{"compound": "Ta2Mn", "space_group": "I4/mcm", "method": "HSE06 hybrid DFT", "longitudinal sound velocity v_l (polycrystalline) [km/s]": 4.176, "polycrystalline transverse sound velocity [km/s]": 2.304, "Debye temperature derived from elastic moduli [K]": 298.3}
{"compound": "LaY2Tl3Se6", "space_group": "C2/m", "method": "DFT (PBEsol)", "bulk modulus B_0 [GPa]": 43}
{"compound": "ZnGeO3", "space_group": "Amm2", "method": "HSE06 hybrid DFT", "calculated band-gap energy [eV]": 3.38}
{"compound": "anti-CdI2-type Ti2O", "system": "+2% uniaxial strain along [1-100]", "method": "GFN1-xTB (tight binding)", "lowest zone-center optical phonon frequency (negative if imaginary) [cm^-1]": 155.5}
{"compound": "ZrNb2Al", "space_group": "P4/mmm", "method": "HSE06 hybrid DFT", "E_form [eV/atom]": -0.12}
{"compound": "K3In2Cl5", "space_group": "I4/mmm", "system": "on the lattice of K3In2Br5", "method": "DFT (PBEsol)", "lowest zone-center optical phonon frequency (negative if imaginary) [cm^-1]": -41.61, "direction-averaged optical dielectric constant": 3.305, "long-wavelength refractive index n_∞ averaged over polarisation directions": 1.818}
{"compound": "LiLuC2O6", "space_group": "R-3", "system": "+2.4% uniaxial strain along [0001], other dimensions held", "method": "MACE-MPA-0 (machine-learned potential)", "ΔE vs. the undeformed cell [meV/atom]": 1.738, "uniaxial stress σ (positive in tension) [GPa]": 2.128}
{"compound": "ScTaGa", "space_group": "P4/nmm", "method": "SevenNet-l3i5 (machine-learned potential)", "lowest zone-center optical phonon frequency (negative if imaginary) [cm^-1]": 78.83}
{"compound": "ordered PdNiGe0.5Si0.5", "space_group": "P4mm", "method": "HSE06 hybrid DFT", "E_form [eV/atom]": -0.67}
{"compound": "MnRh2Al3", "space_group": "P4/mmm", "method": "HSE06 hybrid DFT", "stiffness matrix element C13 [GPa]": 100.6, "stiffness matrix element C33 [GPa]": 187.2, "stiffness matrix element C44 [GPa]": 112.8, "highest spin moment of any atom [μ_B]": 3.672, "isotropic Poisson ratio (VRH)": 0.227, "longitudinal sound velocity v_l (polycrystalline) [km/s]": 6.242}
{"compound": "Ca2MgN2", "space_group": "C2/m", "system": "+1% biaxial strain in the (001) plane", "method": "DFT (PBEsol)", "lowest zone-center optical phonon frequency (negative if imaginary) [cm^-1]": 146.9}
{"compound": "RbHgScF6", "space_group": "P312", "method": "HISS+SOC", "calculated direct gap E_g,dir [eV]": 6.262, "hole effective mass (harmonic mean over directions) [m_0]": 6.228, "G_H [GPa]": 10.20, "E_VRH [GPa]": 27.17, "stiffness matrix element C11 [GPa]": 61.72, "stiffness matrix element C12 [GPa]": 40.86}
{"compound": "ScNiAl2", "space_group": "Cmcm", "method": "r2SCAN meta-GGA", "electronic density of states near the Fermi level (within about 0.2 eV) [states/eV per atom]": 0.384}
{"compound": "ordered In0.5Al0.5Sb", "space_group": "R3m", "system": "+1.5% biaxial strain in the (0001) plane, other dimensions held", "method": "TASK", "calculated direct gap E_g,dir [eV]": 1.208}
{"compound": "TaZrC", "space_group": "P3m1", "system": "on the lattice of HfZrC", "method": "r2SCAN meta-GGA", "lowest zone-center optical phonon frequency (negative if imaginary) [cm^-1]": 115.1}
{"compound": "LaSr4", "space_group": "R-3m", "method": "DFT-LDA", "electronic density of states near the Fermi level (within about 0.2 eV) [states/eV per atom]": 1.181}
{"compound": "NiTe", "space_group": "Cmcm", "method": "r²SCAN+SOC", "calculated band-gap energy [eV]": 0.00}
{"compound": "ordered BeCdS0.5Te1.5", "space_group": "Pmm2", "system": "on the lattice of Be2Hg2STe3", "method": "r2SCAN meta-GGA", "lowest zone-center optical phonon frequency (negative if imaginary) [cm^-1]": 28.62}
{"compound": "NO2", "space_group": "P-1", "method": "HSE06+D3", "calculated direct gap E_g,dir [eV]": 4.327}
{"compound": "Y3Zn", "space_group": "P4/mmm", "method": "r2SCAN meta-GGA", "basal-plane ρ_e-ph at room temperature [μΩ·cm]": 87.26, "300 K lattice-scattering resistivity along c [μΩ·cm]": 115.0, "λ_ep": 0.599, "electron mean free path λ (300 K) [nm]": 2.292}
{"compound": "Zr2CSn", "space_group": "R-3m", "method": "MACE-MPA-0 (machine-learned potential)", "atomic volume [A^3/atom]": 18.0}
{"compound": "NbNiGe", "space_group": "P4/nmm", "method": "DFT (PBEsol)", "resistivity ρ at 300 K [μΩ·cm]": 31.0}
{"compound": "AlGe2Sb", "space_group": "I-42d", "system": "on the lattice of GaGe2Sb", "method": "optB88-vdW", "calculated band-gap energy [eV]": 0.25}
{"compound": "LaHf2Hg3In6", "space_group": "C2/m", "method": "AM05", "atomic volume [A^3/atom]": 22.1}
{"compound": "Y2BiO2", "space_group": "I4/mmm", "system": "+4.5% uniaxial strain along [100]", "method": "HSE06 hybrid DFT", "calculated band-gap energy [eV]": 0.00, "experiment": "unstrained Y2BiO2 (I4/mmm): band gap = 0 eV (a metal, no gap)"}
{"compound": "Ba3Mg2Cu2P4", "space_group": "P-3m1", "system": "on the lattice of Ba3Mg2Cu2As4", "method": "DFT (PBEsol)", "remark": "without LO-TO splitting", "highest-frequency Γ mode without LO–TO splitting [cm^-1]": 318}
{"compound": "CsLuSSe", "space_group": "R3m", "method": "DFT-LDA", "atomic volume [A^3/atom]": 27.3}
{"compound": "Sr2CuIrIn4", "space_group": "Amm2", "method": "vdW-DF2", "atomic volume [A^3/atom]": 27.2}
{"compound": "NbNiCo4", "space_group": "F-43m", "system": "on the lattice of NbIrCo4", "method": "LDA (VWN)", "electronic density of states near the Fermi level (within about 0.2 eV) [states/eV per atom]": 1.838, "DOS spin polarization near E_F [%]": -67.48, "highest spin moment of any atom [μ_B]": 1.115}
{"compound": "SbAs3O2S4", "space_group": "Cm", "method": "r²SCAN+D3(BJ)", "direction-averaged optical dielectric constant": 9.072, "long-wavelength refractive index n_∞ averaged over polarisation directions": 3.012}
{"compound": "2H-SnS2", "system": "+0.8% uniaxial strain along [11-20]", "method": "rev-vdW-DF2", "lowest zone-center optical phonon frequency (negative if imaginary) [cm^-1]": 190.8, "orientation-averaged phonon thermal conductivity at room temperature [W/(m K)]": 9.059, "κ_lat ⊥ c at room temperature [W/(m K)]": 12.51, "c-axis lattice thermal conductivity at room temperature [W/(m K)]": 2.158, "average lattice thermal conductivity of the isotopically pure crystal at room temperature [W/(m K)]": 9.226, "experiment": "SnS2 (P-3m1): thermal conductivity = 3.45 W/(m K) (nanostructure, 16 nm, in the basal plane, 295 K, microfabricated thermoelectric measurement platform)"}
{"compound": "CuAuIn4", "space_group": "P4/mmm", "method": "PET-OMat-S (machine-learned potential)", "lowest zone-center optical phonon frequency (negative if imaginary) [cm^-1]": 60.93}